hexagonal LaNiCd (P-62m), double counting: fixed, bands: r2scan, kelvin: 600; r2SCAN+DMFT at 600 K with a fixed double counting, paramagnetic; band gap of the paramagnetic state from DMFT 0.0 eV; effective mass enhancement from dynamical mean-field theory 1.09; DMFT-calculated electronic heat capacity coefficient per f.u. 5.6 mJ/(mol K²); largest PM-state long-lived site magnetic moment along one axis calculated with DMFT 0.05 Bohr magnetons; largest DMFT instantaneous on-site magnetic moment (z component) 0.95 Bohr magnetons
orthorhombic GdB (Cmcm); r2SCAN; atomic volume 19 Å³/atom
orthorhombic NaClO4, compare: mixture; BEEF-vdW against the same mixture relaxed again (remark: relaxed again to a volume 9% larger than its try's); E(compound) − E(competing-phase mixture) in BEEF-vdW 181 meV/atom
tetragonal Ag2CdGeO4 (I-4); r2SCAN; atomic volume 14 Å³/atom
YMn2Si2 (I4/mmm); r2SCAN; max. atomic moment 2.37 Bohr magnetons; magnetization 0.00 T; Fermi-level spin polarization magnitude 0.00 %; energy gain of the FM state over the most stable alternative spin configuration -28 meV per magnetic atom; vs measured: ordered moment = 2.4 μB (for Mn, 80 K, neutron powder diffraction)
K3Mn2O8 (R-3m); r2SCAN+U (remark: the magnetic order is undecided); max. atomic moment 0.49 Bohr magnetons; magnetization 0.06 T; Fermi-level spin polarization magnitude 100 %; energy gain of the FM state over the most stable alternative spin configuration 1 meV per magnetic atom
Ga2GeSe (I-42d); r2SCAN; ε_∞ (r2SCAN) 12.11
Tl2Ag2GeTe4 (P2/c); HSE06 with spin-orbit coupling; calculated electronic band gap 0.0 eV
Hf5Ga2C3 (R-3m); r2SCAN; magnetization M 0.0 μB/atom
orthorhombic MgSiN2 (Pna21); diffusion Monte Carlo on cohesion (with LDA's fixed nodes); diffusion Monte Carlo cohesive energy 5.38 eV atom⁻¹
NiAs-type MnSe, (10-11) slab; r2SCAN; γ_surf 0.6 J m⁻²
famatinite Cu3SbS4 (I-42m); r2SCAN; atomic volume 19 Å³/atom; vs measured: volume = 19.55 Å³/atom (diffraction)
hexagonal Ti5CuSb3 (P63/mcm); r2SCAN; formation energy -0.5 eV atom⁻¹
monoclinic LiSnF5 (C2/c); derived from the RPA on formation and cohesion (on r2SCAN's orbitals); formation energy per fluorine atom in the random phase approximation -3.90 eV
tetragonal Y2SiSe (I41/amd); r2SCAN+rVV10; calculated electronic band gap 0.0 eV
tetragonal SrInBi2 (P4/mmm); r2SCAN+rVV10; ρ_calc 8.41 g/cm³; energy above the convex hull of competing phases 56 meV/atom; cohesive energy (E_coh) 2.94 eV atom⁻¹; D(E_F) 0.37 per eV per atom
cubic Mg4Te3Se (Pm-3m); r2SCAN; ρ_calc 4.65 g/cm³; energy above the convex hull of competing phases 97 meV/atom; cohesive energy (E_coh) 3.09 eV atom⁻¹
tetragonal Li2BaSiS4 (I-42m), (001) slab; r2SCAN; γ_surf 0.6 J m⁻²
monoclinic SrLaMnSbO6 (P21); r2SCAN; atomic volume 13 Å³/atom
triclinic Ca3Al3N5 (P-1); HSE06; calculated minimum direct energy gap 3.96 eV
monoclinic ScOF; diffusion Monte Carlo on cohesion (with LDA's fixed nodes); diffusion Monte Carlo cohesive energy 6.544 eV atom⁻¹
hexagonal YGa2 (P6/mmm); the RPA on formation and cohesion (on r2SCAN's orbitals); RPA atomization energy per atom 3.98 eV atom⁻¹; RPA formation energy -0.743 eV atom⁻¹; vs measured: formation enthalpy = -204.3 kJ/mol (powder, high-temperature direct synthesis calorimetry)
Zr3Fe8Cu (R3m); r2SCAN; magnetisation μ_0M computed with the r²SCAN functional 1.06 T; magnetic anisotropy field μ₀H_K calculated self-consistently with r²SCAN -0.347 T; self-consistent r2SCAN energy-product limit 0 kJ/m³; magnetic hardness parameter κ (self-consistent r2SCAN) 0.00
trigonal MgCdSeS (P3m1); HSEsol; magnetization M 0.0 μB/atom
double perovskite LiLa2RuO6; r2SCAN; maximum altermagnetic splitting ΔE_max 0.15 eV; average altermagnetic spin splitting 0.020 eV; E(lowest non-altermagnetic order) − E(lowest altermagnetic order) -2.9 meV per magnetic atom
monoclinic Ca2Cu7Al3 (P2/m); r2SCAN; shear modulus μ 47 GPa; modulus of elasticity 122 GPa
Ti2CdC MAX phase; PBEsol; magnetization M 0.0 μB/atom
rhombohedral MnFe3Si4 (R3); the RPA on formation and cohesion (on r2SCAN's orbitals); RPA atomization energy per atom 4.43 eV atom⁻¹
tetragonal KAg2Te2 (I4/mmm); r2SCAN+rVV10; shear modulus μ 11 GPa; modulus of elasticity 29 GPa
rhombohedral Nd2Fe15Al2 (R-3m); r2SCAN+DMFT at 600 K with a fixed double counting (remark: 4f levels left out; 4f moments left out); magnetic-ion character at the poorer band edge in DMFT, set to 0 if gapless or if a wide band determines the gap 0.00 %; DMFT average long-lived local moment per Fe atom 1.35 Bohr magnetons
tetragonal La2Au2Cd (P4/mbm), (201) slab; r2SCAN; γ_surf 0.8 J m⁻²
tetragonal Mg5TeSe4 (I-4m2); HSEsol; magnetization M 0.0 μB/atom